DFT results

DFT (PBEsol) run on Ru2TaV [P4/mmm] finished: lattice constant a = 2.925 Å, lattice constant c = 6.690 Å, density = 12.59 g/cm³, mean distance to the nearest neighbour = 2.600 Å
DFT (PBEsol) run on CoMnSeTe [P3m1], +0.5% strain applied along the [0001] axis finished: lattice constant a = 3.735 Å, lattice constant c = 5.602 Å, density = 7.861 g/cm³, mean distance to the nearest neighbour = 2.515 Å, shortest distance from Co to its first shell of neighbours = 2.464 Å, longest distance from Co to its first shell of neighbours = 2.616 Å
DFT (PBE) run on ordered Cd0.5Hg0.5Se0.5Te0.5 [Pmm2], biaxial ε_∥ = -3%, (001) plane finished: lattice constant a = 4.411 Å, lattice constant b = 4.419 Å, lattice constant c = 6.664 Å, density = 6.642 g/cm³, mean distance to the nearest neighbour = 2.730 Å, shortest distance from Te to its first shell of neighbours = 2.822 Å
DFT (PBEsol) run on MgNbO6Ta [P-421m] finished: lattice constant a = 4.726 Å, lattice constant c = 9.165 Å, density = 6.395 g/cm³, mean distance to the nearest neighbour = 1.988 Å, shortest distance from Nb to its first shell of neighbours = 1.964 Å, longest distance from Nb to its first shell of neighbours = 1.995 Å
DFT (PBE) run on rutile-type F2V, biaxial ε_∥ = -1%, (001) plane finished: lattice constant a = 4.781 Å, lattice constant c = 3.314 Å, density = 3.900 g/cm³, mean distance to the nearest neighbour = 2.079 Å, shortest distance from F to its first shell of neighbours = 2.079 Å, longest distance from F to its first shell of neighbours = 2.107 Å [measured: unstrained F2V (rutile, P42/mnm): a = 4.8, c = 3.24 Å (X-ray diffraction); unstrained F2V (tetragonal, P42/mnm): density 3960 kg/m³]
DFT (PBE) run on GeSiTaTi [Pmmm], biaxial ε_∥ = -1%, (010) plane finished: lattice constant a = 3.575 Å, lattice constant b = 4.697 Å, lattice constant c = 7.498 Å, density = 8.691 g/cm³, mean distance to the nearest neighbour = 2.575 Å, shortest distance from Si to its first shell of neighbours = 2.562 Å
DFT (PBEsol) run on AgCo3 [Pmmm], biaxial ε_∥ = +3%, (001) plane finished: lattice constant a = 2.675 Å, lattice constant b = 3.565 Å, lattice constant c = 5.217 Å, density = 9.499 g/cm³, mean distance to the nearest neighbour = 2.403 Å, shortest distance from Ag to its first shell of neighbours = 2.608 Å
DFT (PBE) run on rock-salt NiO, at a pressure of 15 GPa (remark: doubtful) finished: lattice constant a = 4.075 Å, density = 7.332 g/cm³, mean distance to the nearest neighbour = 2.038 Å, shortest distance from O to its first shell of neighbours = 2.038 Å, longest distance from O to its first shell of neighbours = 2.038 Å, change in volume = -6.060 % [measured: NiO (NaCl type, Fm-3m) at ambient pressure: a = 4.18 Å (phase in directionally solidified NiO-Gd2O3 eutectic, X-ray diffraction); NiO (cubic, Fm-3m) at ambient pressure: density 6.67 g/cm³ (298 K)]
rVV10 run on STeTi [P-6m2] finished: lattice constant a = 3.520 Å, lattice constant c = 13.11 Å, density = 4.899 g/cm³, mean distance to the nearest neighbour = 2.651 Å
DFT (PBE) run on O4ScTa [P21], -0.5% strain applied along the [100] axis finished: lattice constant a = 5.033 Å, lattice constant b = 5.104 Å, lattice constant c = 5.280 Å, density = 7.198 g/cm³, mean distance to the nearest neighbour = 2.026 Å, shortest distance from O to its first shell of neighbours = 1.957 Å
DFT (PBEsol) run on Cr3Ru3P2 [Pm], +2% biaxial strain in the (010) plane finished: lattice constant a = 4.937 Å, lattice constant b = 2.756 Å, lattice constant c = 7.433 Å, density = 8.556 g/cm³, mean distance to the nearest neighbour = 2.359 Å, shortest distance from Cr to its first shell of neighbours = 2.298 Å
r2SCAN meta-GGA run on CdKSb [P4/nmm], +0.75% strain applied along the [110] axis finished: lattice constant a = 4.838 Å, lattice constant c = 8.272 Å, density = 4.688 g/cm³, mean distance to the nearest neighbour = 3.177 Å, shortest distance from Sb to its first shell of neighbours = 2.978 Å, longest distance from Sb to its first shell of neighbours = 2.978 Å [measured: unstrained CdKSb (tetragonal, P4/nmm): a = 4.778, c = 8.277 Å (powder XRD)]